Simulation summary

cubic Co4 N1 in Pm-3m, +1.5% biaxial strain parallel to (111) by r2SCAN+SOC → net magnetic moment 1.35 μB/atom
FeNi2Ag in R-3m by r2SCAN-L → net magnetic moment 1.02 μB/atom
rhombohedral Al1 Co1 F6 in R-3 by PBEsol → net magnetic moment 0.50 μB/atom
tetragonal La2 Mn2 O3 Te2 in I4/mmm, keeping the La2Mn2O3Se2 lattice by optB86b-vdW → net magnetic moment 0.00 μB/atom
cubic Al1 Co1 Mn2 in F-43m, uniaxial strain ε = +1% along [001] by PBEsol (remark: doubtful) → net magnetic moment 0.50 μB/atom; vs measured: unstrained Al1 Co1 Mn2 (F-43m): saturation moment per atom = 0.515 μB (polycrystal, 5 K, SQUID VSM magnetisation)
Ni7Ge in Fm-3m, +3.6% biaxial strain in the (001) plane, other dimensions held by r2SCAN+rVV10 → net magnetic moment 0.50 μB/atom
orthorhombic Cu1 Ni1 Ru1 Ta1 in Pmmm, keeping the TaRuPtCu lattice by AM05 → net magnetic moment 0.00 μB/atom
cubic Al1 Cr1 Ni1 Ti1 in F-43m, uniaxial strain ε = +1.2% along [001] by r²SCAN → net magnetic moment 1.25 μB/atom